Calculations on SnGe2N4 (Imma) with PET-OMat-S (machine-learned potential) yield a shear modulus (Hill average) of 134.2 GPa, a Young's modulus (Hill average) of 323.9 GPa, a Poisson's ratio (Hill average) of 0.207, a Vickers hardness (empirical estimate) of 20.26 GPa, a longitudinal speed of sound in a polycrystal of 7.378 km/s and a transverse speed of sound in a polycrystal of 4.485 km/s.
Calculations on InCoBa2 (R3m) with PET-OMat-S (machine-learned potential) (remark: without LO-TO splitting) yield a highest zone-center phonon of 162 cm⁻¹.
With r2SCAN, we obtain for Ir2CaGe2 (Fmmm) a lattice constant a of 5.881 Å, a lattice constant b of 5.880 Å, a lattice constant c of 10.37 Å, a density of 10.55 g/cm³, a mean distance to the nearest neighbour of 2.602 Å and a mean distance from Ca to its 16 nearest neighbours of 3.269 Å.
With r2SCAN, we obtain for Ag2Ga2GeO6 (C2/m) a formation energy of -1.48 eV per atom.
Calculations on InGa4AlSb6 (P3m1) (-4.5% uniaxial strain along [11-20]) with AM05 yield a volume of 29.2 Å³ per atom.
With HSEsol, we obtain for TiWNbC3 (Cm) a density of states within about 0.2 eV of the Fermi level of 0.486 states/eV per atom.
With MACE-MPA-0 (machine-learned potential), we obtain for Ga2SrO4 (Fd-3m) a lowest optical phonon at the zone centre (negative if imaginary) of 78.76 cm⁻¹.
Calculations on Pt2Mo (Immm) with OFR2 yield a volume of 15.0 Å³ per atom. In the lab, it shows a volume of 14.77 Å³/atom (diffraction).
With r2SCAN, we obtain for ZnSr2Si (Amm2) (remark: doubtful) a phonon-limited resistivity at 300 K of 122.0 μΩ cm.
Calculations on In4PSb3 (R3m) ((0001) biaxial strain, ε = -4.5%) with r2SCAN yield a strain normal to the (0001) plane of 2.788 %.
Calculations on PtPd2Al (P4/mmm) with PET-MAD-S 1.6 (machine-learned potential) yield a formation energy of -0.69 eV per atom.
With MVS, we obtain for brannerite-type V2CuO6 (C2/m) a magnetic moment of 0.11 μB per atom.